{"formula": "AgCu₂Sn", "sg": "F4̄3m", "xc": "PBE", "DOS near EF (about ±0.2 eV) [states/eV per atom]": 0.227, "avg. Fermi velocity vF [10⁵ m/s]": 11.63}
{"formula": "Sr2HfPbO6", "sg": "P4/mmm", "case": "at 6 GPa", "xc": "PBEsol", "a-axis length [Å]": 5.801, "unit-cell edge length c [Å]": 4.116, "calculated density [g/cc]": 7.876, "mean nearest-neighbor separation [Å]": 2.202}
{"formula": "Rb₂MgFeF₆", "sg": "R3̄m", "xc": "PBE+U", "net magnetic moment μ [Bohr magnetons per atom]": 0.4}
{"formula": "AlAs", "case": "uniaxial strain ∥ [001]: +4.5%", "xc": "r²SCAN", "calculated band gap [eV]": 1.6, "lab value": "unstrained AlAs (cubic, F-43m): band gap 2.16 eV (indirect)"}
{"formula": "HfN", "sg": "F-43m", "case": "+2.4% biaxial strain in the (001) plane", "xc": "PET-MAD-S 1.6 (machine-learned potential)", "V/N [Å³ per atom]": 15, "lab value": "unstrained HfN (Fm-3m): volume 11.53 Å³/atom (diffraction)"}
{"formula": "Hf₂TiCN₂", "sg": "Pm", "xc": "PET-MAD-S 1.6 (machine-learned potential)", "remark": "without LO-TO splitting", "maximum zone-center phonon frequency (no LO-TO splitting) [1/cm]": 676}
{"formula": "La₂NCl₃", "sg": "Ibam", "case": "+1% (001) biaxial strain, out-of-plane dimension fixed", "xc": "PBE", "strain energy per atom [meV per atom]": 1.510, "mean biaxial stress (tension positive) [GPa]": 0.934}
{"formula": "NiGaZn₂", "sg": "P4/mmm", "case": "+1.5% (001) biaxial strain, out-of-plane dimension fixed", "xc": "PBEsol", "DOS near EF (about ±0.2 eV) [states/eV per atom]": 0.411}
{"formula": "hexagonal MoTe₂", "case": "uniaxial strain ∥ [112̄0]: -2%", "xc": "r2SCAN+rVV10", "lowest zone-center optical phonon frequency (negative if imaginary) [1/cm]": 23.31}
{"formula": "ordered Sn₀.₅Si₀.₅O₂", "sg": "Pnc2", "xc": "LAK", "remark": "doubtful: it relaxed to a cell whose proportions differ from the given one's by over 8%", "electron effective mass m* [m₀]": 0.33}
{"formula": "AuGaO₂", "sg": "P4mm", "xc": "r²SCAN", "avg. Fermi velocity vF [10⁵ m/s]": 2.199}
{"formula": "CuGaBTe₄", "sg": "I4̄", "xc": "AM05", "DOS near EF (about ±0.2 eV) [states/eV per atom]": 0.381, "polycrystalline shear modulus in the Voigt-Reuss-Hill approximation [GPa]": 19.67, "Young's modulus E in the Hill approximation [GPa]": 50.71, "C11 [GPa]": 64.95, "C12 [GPa]": 41.44, "C13 [GPa]": 25.69}
{"formula": "LaAgO3", "sg": "R-3c", "case": "started as R3c", "xc": "PBEsol", "remark": "doubtful", "DOS near EF (about ±0.2 eV) [states/eV per atom]": 0.197}
{"formula": "AuPdSn₂", "sg": "P3̄m1", "xc": "PBE", "DOS near EF (about ±0.2 eV) [states/eV per atom]": 0.387, "avg. Fermi velocity vF [10⁵ m/s]": 8.966}
{"formula": "Pb2AlNbO6", "sg": "Pmm2", "xc": "PBE", "hole effective mass (harmonic mean over directions) [m₀]": 0.456}
{"formula": "cubic perovskite KNiF₃", "case": "-3% equibiaxial strain in (001)", "xc": "PBE", "V/N [Å³ per atom]": 13}
{"formula": "In₄AlP₄As", "sg": "Imm2", "xc": "PBEsol", "calculated density [g/cc]": 4.580, "mean nearest-neighbor separation [Å]": 2.507, "a-axis length [Å]": 4.123, "unit cell dimension b [Å]": 4.134, "unit-cell edge length c [Å]": 29.14, "avg. NN distance at the In site (4 neighbors) [Å]": 2.550}
{"formula": "PbGe", "sg": "F4̄3m", "case": "+2.25% equibiaxial strain in (110)", "xc": "PBE", "DOS near EF (about ±0.2 eV) [states/eV per atom]": 0.216, "avg. Fermi velocity vF [10⁵ m/s]": 7.397, "strain energy per atom [meV per atom]": 7.559, "mean biaxial stress (tension positive) [GPa]": 1.626}
{"formula": "HfS₂", "case": "2D sheet", "xc": "PBEsol", "calculated band gap [eV]": 1.2}
{"formula": "MnFePtNi9", "sg": "Amm2", "case": "+2.4% biaxial strain in the (001) plane", "xc": "PBE", "net magnetic moment μ [Bohr magnetons per atom]": 1.0}
{"formula": "Ba₂SbNbO₆", "sg": "Pmm2", "case": "cell parameters taken from Pb₂SbNbO₆", "xc": "rev-vdW-DF2", "calculated minimum vertical band gap [eV]": 1.230}
{"formula": "Si3Ge2Sn", "sg": "P3m1", "case": "+3.6% biaxial strain in the (0001) plane", "xc": "PET-OMat-S (machine-learned potential)", "remark": "without LO-TO splitting", "maximum zone-center phonon frequency (no LO-TO splitting) [1/cm]": 390}
{"formula": "Lu₂HgS₄", "sg": "Fd3̄m", "xc": "HSE06@PBE", "calculated minimum vertical band gap [eV]": 1.305}
{"formula": "ZrSe₂", "sg": "P3̄m1", "xc": "MACE-MPA-0+D3(BJ) (machine-learned potential)", "C44 [GPa]": 10.46, "Poisson's ratio (Hill)": 0.192}
{"formula": "CsLuC2O6", "sg": "C2/c", "case": "+2% uniaxial strain along [100], other dimensions held", "xc": "PET-OMat-S (machine-learned potential)", "strain energy per atom [meV per atom]": 1.785, "longitudinal stress in uniaxial tension (+) or compression (−) [GPa]": 1.793}
{"formula": "Y6ScGaN8", "sg": "C2/m", "xc": "PBEsol", "calculated minimum vertical band gap [eV]": 0.565}
{"formula": "PbCdS₂O₆", "sg": "Pm", "case": "uniaxial strain ∥ [001]: +1%", "xc": "LDA", "V/N [Å³ per atom]": 13}
{"formula": "NiCu2Zn", "sg": "P4/mmm", "case": "+3% uniaxial strain along [001], other dimensions held", "xc": "r²SCAN", "DOS near EF (about ±0.2 eV) [states/eV per atom]": 0.283, "strain energy per atom [meV per atom]": 6.934, "longitudinal stress in uniaxial tension (+) or compression (−) [GPa]": 6.212}
{"formula": "CdMnTe₂", "sg": "Cm", "case": "shear strain of +0.75% between the [100] and [010] directions", "xc": "vdW-DF2", "calculated band gap [eV]": 0.9, "lab value": "unstrained CdMnTe2 (alloy, F-43m): band gap 2.2 eV (293 K, optical absorption edge)"}
{"formula": "Ag₃Cu₃Sn₂", "sg": "Pmm2", "case": "10 GPa", "xc": "AM05", "DOS near EF (about ±0.2 eV) [states/eV per atom]": 0.254}
{"formula": "monoclinic KO₃Cl", "xc": "PBEsol", "V/N [Å³ per atom]": 17, "lab value": "volume 17.05 Å³/atom (diffraction)"}
{"formula": "InAlO₃", "sg": "R3c", "case": "cell parameters taken from InGaO₃", "xc": "MACE-MPA-0+D3(BJ) (machine-learned potential)", "remark": "without LO-TO splitting", "maximum zone-center phonon frequency (no LO-TO splitting) [1/cm]": 595}